First-principles data

At the PET-OMAD-S (machine-learned potential) level, Ni2LaP2 (I4/mmm) shows a B_0 of 120 GPa. According to PET-OMAD-S (machine-learned potential), AgCuTi2 (P4/mmm) has a B_0 of 121 GPa. According to DFT-PBEsol, In2Au (Fm-3m) has a B_0 of 72 GPa. According to PET-OMAD-S (machine-learned potential), Pt (Fm-3m) (at 5 GPa) has a B_0 of 292 GPa. When Pt (Fm-3m) at ambient pressure is measured, the bulk modulus is 276.4 GPa (300 K, Vinet fit, shock compression). According to DFT-PBEsol, BiAgMg (F-43m) has a B_0 of 60 GPa. According to DFT-PBEsol, rock-salt MgS (Fm-3m) has a B_0 of 79 GPa. Experimentally, it has a bulk modulus of 78.9 GPa. At the DFT-PBEsol level, AlB3N4 (P-43m) shows a B_0 of 316 GPa. At the PET-MAD-S 1.6 (machine-learned potential) level, InTiN2 (P4/mmm) ((1,1) superlattice) shows a B_0 of 217 GPa. At the PET-OMat-S (machine-learned potential) level, TiAgAl2 (I-4m2) shows a B_0 of 101 GPa. At the DFT-r2SCAN level, PtRuHfSi2 (I-4m2) shows a B_0 of 213 GPa. At the DFT-PBEsol level, YNaS2 (R-3m) shows a B_0 of 49 GPa. At the DFT-PBEsol level, ScSe (P63/mmc) shows a B_0 of 91 GPa. At the EAM (force field) level, AgCuAl2 (P3m1) (remark: doubtful: it relaxed to a cell whose proportions differ from the given one's by over 8%) shows a B_0 of 101 GPa. At the PET-OMat-S (machine-learned potential) level, Al3Mo2 (I4/mmm) shows a B_0 of 141 GPa. At the DFT-PBEsol level, gray antimony (Sb) (under 1 GPa pressure) shows a B_0 of 50 GPa. In the lab, Sb (R-3m) at ambient pressure shows a bulk modulus of 40.43 GPa (298 K, isothermal). According to DFT-r2SCAN, BaGeF6 (R-3m) has a B_0 of 61 GPa. According to DFT-PBE, rock-salt NbC (Fm-3m) (at 7.5 GPa) has a B_0 of 333 GPa. Measurements on NbC (Fm-3m) at ambient pressure find a bulk modulus of 300 GPa (ultrasonic). According to DFT-PBEsol, Ni2LiSi (Fm-3m) has a B_0 of 165 GPa. According to DFT-PBEsol, TiO2(B) (C2/m) has a B_0 of 195 GPa. Measurements on TiO2 (rutile, P42/mnm) find a bulk modulus of 215.5 GPa (adiabatic, ultrasonic). At the DFT-PBEsol level, ZnTe ((001) in-plane biaxial strain of -1.2%) shows a B_0 of 55 GPa. Measurements on ZnTe (zinc blende (ZnTe-I), F-43m) find a bulk modulus of 50.6 GPa (powder, high-pressure XRD). At the DFT-PBEsol level, CuAu-ordered GaInP2 (P-4m2) ((001) in-plane biaxial strain of -2%) shows a B_0 of 82 GPa. At the DFT-PBEsol level, Zr3CN2 (I4/mmm) shows a B_0 of 258 GPa. According to DFT-PBE, NaI (Fm-3m) has a B_0 of 15 GPa. Measurements on it find a bulk modulus of 15 GPa (cubic, polycrystal, 293 K). At the DFT-PBEsol level, AlB2-type ZrB2 shows a B_0 of 251 GPa. When ZrB2 (P6/mmm) is measured, the bulk modulus is 218 GPa. At the DFT-PBEsol level, RbICl2 (R-3m) shows a B_0 of 12 GPa. According to DFT-PBEsol, InP has a B_0 of 66 GPa. Experiment gives InP (F-43m) a bulk modulus of 71.1 GPa (zincblende, 300 K, derived from measured elastic constants, ultrasonic wave velocity). At the DFT (LDA) level, Rh shows a B_0 of 320 GPa. In experiments on it, the bulk modulus is 269 GPa. At the DFT (LDA) level, rocksalt ZrN shows a B_0 of 284 GPa. As measured, ZrN (Fm-3m) has a bulk modulus of 248 GPa. According to PET-OMAD-S (machine-learned potential), ZnO (under 8 GPa pressure) has a B_0 of 180 GPa. Experimentally, ZnO (wurtzite, P63mc) at ambient pressure has a bulk modulus of 143.58 GPa (single crystal, 293 K, adiabatic, Hill average, ultrasonic pulse). At the DFT-PBEsol level, Ga3AlP4 (P-43m) shows a B_0 of 85 GPa. According to DFT-PBEsol, CuCo2Nb (P4/mmm) has a B_0 of 221 GPa. At the DFT-r2SCAN level, HfNiGe (F-43m) shows a B_0 of 159 GPa.